Calculated properties

Calculations on stannite CdCu2SiTe4 (+0.5% (001) biaxial strain) with hybrid DFT (HSE06) yield a calculated direct band gap of 1.267 eV, a strain energy of 0.280 meV per atom and a mean in-plane normal stress in the tension-positive convention of 0.313 GPa.
With SevenNet-0 (machine-learned potential), we obtain for orthorhombic Nb2Pb2O7 (space group Cmc21) a formation energy from the elements of -2.1 eV atom⁻¹.
Calculations on tetragonal Sr2GeO4 (space group I4/mmm) (-1% (001) biaxial strain) with HSE06+BSE yield a BSE refractive index at 589 nm of 2.037.
Calculations on trigonal Mn2Ni3Co (space group P3m1) with MACE-MPA-0 (machine-learned potential) yield a Voigt–Reuss–Hill shear modulus of 82.77 GPa, an aggregate Young's modulus Y (VRH) of 214.2 GPa, a second-order elastic constant C11 of 311.8 GPa, a second-order elastic constant C12 of 124.8 GPa, a second-order elastic constant C13 of 81.29 GPa and a second-order elastic constant C33 of 361.9 GPa.
With mBEEF, we obtain for cubic InCu4Ca (space group F-43m) a D(E) averaged from about 0.2 eV below to about 0.2 eV above EF of 0.448 states/eV per atom.
With GFN1-xTB (tight binding), we obtain for VN (space group P-62m) (remark: without LO-TO splitting) a highest-frequency Γ mode without LO–TO splitting of 550 cm-1.
Calculations on hexagonal AlAgZr (space group P-6m2) (+1.5% axial strain along [0001] at fixed cross-section) with SOGGA (remark: without LO-TO splitting) yield a highest-frequency Γ mode without LO–TO splitting of 316 cm-1.
With DFT-PBEsol, we obtain for trigonal AlInScN3 (space group P3m1) (-0.75% [1-100] uniaxial strain) a strain energy of 0.690 meV per atom and a uniaxial stress (tension positive) of -2.573 GPa.
Calculations on wurtzite InAs (space group P63mc) (+1.6% [0001] uniaxial strain) with rev-vdW-DF2 (remark: without LO-TO splitting) yield a highest-frequency Γ mode without LO–TO splitting of 205 cm-1. Experimentally, InAs (P63mc) has a highest zone-centre phonon of 217.2 cm⁻¹ (nanostructure, 78 K, Raman scattering).
Calculations on trigonal VNbCSn (space group P-3m1) with DFT (r2SCAN) yield a formation energy from the elements of -0.5 eV atom⁻¹.
With DFT-PBEsol, we obtain for rhombohedral Cu8SF6 (space group R-3) (remark: without LO-TO splitting) a highest-frequency Γ mode without LO–TO splitting of 430 cm-1.
Calculations on Zr6PtBiSb (space group P-6) with LAK yield a volume of 23 Å³/atom.
With GAM, we obtain for La2NiRhGe6 (space group Amm2) a volume of 20 Å³/atom.
With hybrid DFT (HSE06), we obtain for tetragonal Ru2Si3 (space group I4/mmm) (fixed Ru2Al3 cell) (remark: doubtful: a missing or small moment may come from starting with too little spin, or none) a D(E) averaged from about 0.2 eV below to about 0.2 eV above EF of 0.643 states/eV per atom.
Calculations on hexagonal GaBr2I (space group P63/mmc) with AM05 yield a formation energy from the elements of -0.3 eV atom⁻¹.
Calculations on Zr3Au2In (space group P4/mmm) with DFT-PBEsol yield a formation energy from the elements of -0.5 eV atom⁻¹.
With BLYP, we obtain for monoclinic ScYLi2S4 (space group P2/m) a formation energy from the elements of -1.9 eV atom⁻¹.
With DFT-PBEsol, we obtain for Mg2Cu3PtZn6 (space group Imm2) a D(E) averaged from about 0.4 eV below to about 0.4 eV above EF of 0.338 states/eV per atom and a largest normal-mode wavenumber at the simulation cell's Brillouin-zone center of 310.8 cm-1.
Calculations on Heusler Co2MnSb (space group Fm-3m) with DFT-PBEsol yield a magnetic moment per atom of 1.5 Bohr magnetons per atom.
With optPBE-vdW, we obtain for Cd3HgZn2TeSe5 (space group Cm) a volume of 29 Å³/atom.
With PET-OMat-S (machine-learned potential), we obtain for trigonal Ba3S2Se (space group P-3m1) a second-order elastic constant C44 of 29.15 GPa, a Hill-averaged Poisson ratio of 0.257, an isotropic aggregate VP of 3.987 km/s, a polycrystalline transverse sound velocity of 2.282 km/s and a Debye temperature derived from elastic moduli of 231.1 K.
Calculations on monoclinic SnGeSe4 (space group C2) (-3% [100] uniaxial strain) with hybrid DFT (HSE06) (remark: without LO-TO splitting) yield a highest-frequency Γ mode without LO–TO splitting of 290 cm-1.
With CHGNet 0.3.0 (machine-learned potential), we obtain for orthorhombic Ga4Zn2InMgBa2 (space group C222) (-0.5% (001) biaxial strain) a volume of 25 Å³/atom.
With revTPSS, we obtain for SnCoGe (space group F-43m) a D(E) averaged from about 0.2 eV below to about 0.2 eV above EF of 0.512 states/eV per atom and an average Fermi velocity of 5.847 10⁵ m/s.